Simulation summary

[r2SCAN meta-GGA] KNa2LaI6 (space group R3): cell volume per atom = 43.6 Å^3/atom
[DFT (PBEsol)] TaO (space group P4/nmm), +1.2% uniaxial strain along [001]: cell volume per atom = 11.3 Å^3/atom [measured: unstrained TaO (Fm-3m): volume = 10.81 Å³/atom (diffraction)]
[MACE-MPA-0 (machine-learned potential)] AgCu (space group I4_1/amd): cell volume per atom = 15.1 Å^3/atom
[TM] Al2VNb5 (space group I4/mmm): cell volume per atom = 16.7 Å^3/atom
[DFT-LDA] Hf2MnRh (space group P4/mmm): cell volume per atom = 15.2 Å^3/atom
[SevenNet-l3i5 (machine-learned potential)] Er2ScInO (space group P4/mmm): cell volume per atom = 20.3 Å^3/atom
[rev-vdW-DF2] Ge3SnC4 (space group P-6m2): cell volume per atom = 16.9 Å^3/atom
[optB88-vdW] AsSeCl (space group C2/m): cell volume per atom = 25.1 Å^3/atom
[PBEsol+D3(BJ)] SnInAs (space group F-43m): cell volume per atom = 26.8 Å^3/atom
[DFT (PBEsol)] Ni2AgAl3 (space group P2/m): cell volume per atom = 13.1 Å^3/atom
[BEEF-vdW] BaHfAu2Ga2 (space group Amm2): cell volume per atom = 23.6 Å^3/atom
[DFT-LDA] Cu2PbSrO2S2 (space group P3m1): cell volume per atom = 17.3 Å^3/atom